According to r²SCAN+D3(BJ), Cl4HgTi2 (space group C2/m, no. 12) has a lattice parameter along the a axis of 18.20 angstrom, a lattice constant b of 3.212 angstrom, a unit-cell parameter c of 5.831 angstrom, a ρ of 4.272 g/cc, an average nearest-neighbour interatomic distance of 2.556 angstrom and a lattice angle β of the conventional cell of 92.49 °.

At the DFT-r2SCAN level, InGa2BSb3P (space group Cm) (+1% biaxial strain in the (010) plane) shows a lattice parameter along the a axis of 14.02 angstrom, a lattice constant b of 4.079 angstrom, a unit-cell parameter c of 7.266 angstrom, a ρ of 5.359 g/cc, an average nearest-neighbour interatomic distance of 2.377 angstrom and a shortest In–neighbor distance in the first coordination shell of 2.553 angstrom.

According to DFT-PBEsol, AlGaIn2Se4 (space group P1, no. 1) (-0.8% (001) biaxial strain) has a lattice parameter along the a axis of 6.116 angstrom, a lattice constant b of 6.230 angstrom, a unit-cell parameter c of 6.867 angstrom, a ρ of 5.217 g/cc, an average nearest-neighbour interatomic distance of 2.563 angstrom and a shortest Ga–neighbor distance in the first coordination shell of 2.416 angstrom.

At the DFT-r2SCAN level, LaPtSi (space group I4_1md, no. 109) (-1% (001) biaxial strain) shows a lattice parameter along the a axis of 4.238 angstrom, a unit-cell parameter c of 14.71 angstrom, a ρ of 9.107 g/cc, an average nearest-neighbour interatomic distance of 2.695 angstrom, a shortest La–neighbor distance in the first coordination shell of 3.199 angstrom and a longest La–neighbour distance in the first coordination sphere of 3.274 angstrom. Experiment gives unstrained LaPtSi (LaPtSi type, I41md) a = 4.249 Å.

According to DFT-r2SCAN, PdAs2 (space group C2/c) has a lattice parameter along the a axis of 7.157 angstrom, a lattice constant b of 6.208 angstrom, a unit-cell parameter c of 6.224 angstrom, a ρ of 7.121 g/cc, an average nearest-neighbour interatomic distance of 2.442 angstrom and a lattice angle β of the conventional cell of 120.2 °. Experiment gives PdAs2 (pyrite, Pa-3) a density of 7.935 g/cm³ (298 K).

At the DFT-HSE06 level, ClCs3O4Te (space group P-43m, no. 215) shows a lattice parameter along the a axis of 6.524 angstrom, a ρ of 3.742 g/cc and an average nearest-neighbour interatomic distance of 2.462 angstrom.

At the DFT-r2SCAN level, WP2 (space group Cmc21) (-1% biaxial strain in the (100) plane) shows a lattice parameter along the a axis of 3.203 angstrom, a lattice constant b of 11.06 angstrom, a unit-cell parameter c of 4.941 angstrom, a ρ of 9.326 g/cc, an average nearest-neighbour interatomic distance of 2.256 angstrom and a shortest P–neighbor distance in the first coordination shell of 2.145 angstrom. Experiment gives WP2 (orthorhombic Cmc2_1, Cmc21) a = 3.164, c = 4.98 Å (powder X-ray diffraction, on the paper's own axes). Experiment gives unstrained WP2 (MoP2 type, Cmc21) a density of 9.17 g/cm³.

According to DFT-r2SCAN, Ir7Rh (space group Fm-3m) has a lattice parameter along the a axis of 7.677 angstrom, a ρ of 21.27 g/cc and an average nearest-neighbour interatomic distance of 2.714 angstrom.

At the DFT-r2SCAN level, Ti5VNiPd (space group Pmm2) (+3% biaxial strain in the (100) plane) shows a lattice parameter along the a axis of 4.822 angstrom, a lattice constant b of 5.110 angstrom, a unit-cell parameter c of 5.036 angstrom, a ρ of 6.095 g/cc, an average nearest-neighbour interatomic distance of 2.510 angstrom and a shortest Ti–neighbor distance in the first coordination shell of 2.385 angstrom.

According to DFT-r2SCAN, Mg2CdZnSe4 (space group Cm) (-0.8% biaxial strain in the (001) plane) has a lattice parameter along the a axis of 15.35 angstrom, a lattice constant b of 4.155 angstrom, a unit-cell parameter c of 7.286 angstrom, a ρ of 4.360 g/cc, an average nearest-neighbour interatomic distance of 2.520 angstrom and a shortest Zn–neighbor distance in the first coordination shell of 2.465 angstrom.

According to DFT-r2SCAN, La2PdCuGe2 (space group P-6m2) (at 6 GPa) has a lattice parameter along the a axis of 4.250 angstrom, a unit-cell parameter c of 8.173 angstrom, a ρ of 7.703 g/cc, an average nearest-neighbour interatomic distance of 2.698 angstrom, a shortest Pd–neighbor distance in the first coordination shell of 2.454 angstrom and a longest Pd–neighbour distance in the first coordination sphere of 2.454 angstrom.

At the DFT-HSE06 level, rhombohedral BiFeO3 (space group R3c) (-0.5% uniaxial strain along [0001]) shows a lattice parameter along the a axis of 5.580 angstrom, a unit-cell parameter c of 13.91 angstrom, a ρ of 8.307 g/cc, an average nearest-neighbour interatomic distance of 2.003 angstrom, a shortest Bi–neighbor distance in the first coordination shell of 2.238 angstrom and a longest Bi–neighbour distance in the first coordination sphere of 2.543 angstrom. Experimentally, unstrained BiFeO3 (rhombohedral R3c) has a density of 8.33 g/cm³ (powder, X-ray density, XRD Rietveld). Experimentally, unstrained BiFeO3 (R3c) has a = 5.58, c = 13.857 Å (powder X-ray diffraction).

According to r²SCAN+D3(BJ), Pt2SSe5Ta (space group P3m1, no. 156) (at 1 GPa) has a lattice parameter along the a axis of 3.608 angstrom, a unit-cell parameter c of 16.63 angstrom, a ρ of 8.840 g/cc, an average nearest-neighbour interatomic distance of 2.509 angstrom, a shortest S–neighbor distance in the first coordination shell of 2.407 angstrom and a longest S–neighbour distance in the first coordination sphere of 2.407 angstrom.

According to DFT-r2SCAN, AlIn5P6 (space group P-4m2, no. 115) has a lattice parameter along the a axis of 4.123 angstrom, a unit-cell parameter c of 17.50 angstrom, a ρ of 4.391 g/cc and an average nearest-neighbour interatomic distance of 2.514 angstrom.

According to DFT-HSE06, AgCl4Li3 (space group I-42m, no. 121) has a lattice parameter along the a axis of 5.640 angstrom, a unit-cell parameter c of 11.15 angstrom, a ρ of 2.533 g/cc and an average nearest-neighbour interatomic distance of 2.404 angstrom.

At the DFT-r2SCAN level, MgRh2Y2 (space group Immm, no. 71) (at 1.5 GPa) shows a lattice parameter along the a axis of 4.195 angstrom, a lattice constant b of 5.928 angstrom, a unit-cell parameter c of 8.243 angstrom, a ρ of 6.608 g/cc and an average nearest-neighbour interatomic distance of 2.755 angstrom.

According to DFT-r2SCAN, Cd2Se3Zn (space group I-4m2, no. 119) (at 6 GPa) has a lattice parameter along the a axis of 4.076 angstrom, a unit-cell parameter c of 17.68 angstrom, a ρ of 5.960 g/cc, an average nearest-neighbour interatomic distance of 2.489 angstrom, a shortest Se–neighbor distance in the first coordination shell of 2.408 angstrom and a longest Se–neighbour distance in the first coordination sphere of 2.574 angstrom.

At the DFT-r2SCAN level, AgAuPt2 (space group P2/m, no. 10) (-1% (001) biaxial strain) shows a lattice parameter along the a axis of 4.813 angstrom, a lattice constant b of 2.774 angstrom, a unit-cell parameter c of 5.041 angstrom, a ρ of 18.05 g/cc, an average nearest-neighbour interatomic distance of 2.774 angstrom and a shortest Ag–neighbor distance in the first coordination shell of 2.774 angstrom.

According to DFT-r2SCAN, C3GeSi5Sn3 (space group Cm, no. 8) (-3% (001) biaxial strain) has a lattice parameter along the a axis of 6.234 angstrom, a lattice constant b of 10.80 angstrom, a unit-cell parameter c of 6.534 angstrom, a ρ of 4.820 g/cc, an average nearest-neighbour interatomic distance of 2.076 angstrom and a shortest C–neighbor distance in the first coordination shell of 1.888 angstrom.

At the DFT-r2SCAN level, MgO3Zn2 (space group I-4m2, no. 119) shows a lattice parameter along the a axis of 3.236 angstrom, a unit-cell parameter c of 13.56 angstrom, a ρ of 4.748 g/cc, an average nearest-neighbour interatomic distance of 1.970 angstrom, a shortest Mg–neighbor distance in the first coordination shell of 1.962 angstrom and a longest Mg–neighbour distance in the first coordination sphere of 1.962 angstrom.

According to DFT-PBEsol, TaW2C2 (space group C2/m) has a lattice parameter along the a axis of 5.266 angstrom, a lattice constant b of 3.038 angstrom, a unit-cell parameter c of 7.555 angstrom, a ρ of 16.17 g/cc, an average nearest-neighbour interatomic distance of 2.132 angstrom and an average distance d_avg from W to the 3 nearest atoms of 2.114 angstrom.

At the DFT-r2SCAN level, NaHClBr (space group Cm) (+1.5% biaxial strain in the (100) plane) shows a lattice parameter along the a axis of 7.479 angstrom, a lattice constant b of 4.460 angstrom, a unit-cell parameter c of 6.778 angstrom, a ρ of 2.263 g/cc and an average nearest-neighbour interatomic distance of 1.903 angstrom.

At the DFT-r2SCAN level, S7SeSn4 (space group R3m, no. 160) (at 1.5 GPa) shows a lattice parameter along the a axis of 7.370 angstrom, a unit-cell parameter c of 17.87 angstrom, a ρ of 4.610 g/cc, an average nearest-neighbour interatomic distance of 2.576 angstrom, a shortest Se–neighbor distance in the first coordination shell of 2.677 angstrom and a longest Se–neighbour distance in the first coordination sphere of 2.677 angstrom.

According to DFT-r2SCAN, B4Co2Ta (space group Immm, no. 71) has a lattice parameter along the a axis of 3.027 angstrom, a lattice constant b of 3.119 angstrom, a unit-cell parameter c of 12.37 angstrom, a ρ of 9.722 g/cc and an average nearest-neighbour interatomic distance of 1.929 angstrom.